Calculated properties

crystal, symmetry, system, method, result, expt.
Al6 Ni1 Pt1 Rh4, "I4/mmm, tetragonal", -, HSEsol, calculated energy band gap 0.0 eV, -
sodium metaborate, "C2/c, monoclinic", -, rVV10, cell volume per atom 11 Å^3/atom, NaBO2 (R-3c): volume 11.08 Å³/atom (diffraction)
Cd1 Ge1 O4 Zn1, "Imma, orthorhombic", -, evGW0@PBEsol, calculated lowest direct bandgap 2.136 eV, -
Mg2Hg2STe3, Pmm2, -, rVV10+SOC, bulk modulus B 38 GPa, -
Al5 B3 Zr4, "P6̄m2, hexagonal", -, r2SCAN+D3(BJ)-ATM, calculated energy band gap 0.0 eV, -
As1 Ga4 N1 P2, "R3m, rhombohedral", 6 GPa, DFT (r2SCAN), lattice parameter a 3.668 Å; c-axis length 36.10 Å; ρ 5.089 g/cm^3; avg. NN distance r_NN 2.186 Å; average distance from the Ga site to the atoms in its nearest-neighbour shell 2.248 Å, -
Ge1 Mn2, "P6₃/mmc, hexagonal", (0001) in-plane biaxial strain of +0.5%, DFT (PBEsol), total magnetic moment per atom 1.4 μB per atom, -
Al2 Bi1 La1 O6, "Imm2, orthorhombic", -3% strain applied along the [100] axis, DFT (r2SCAN), energy relative to the unstrained structure 10.24 meV per atom; uniaxial tensile stress (negative in compression) -10.21 GPa, -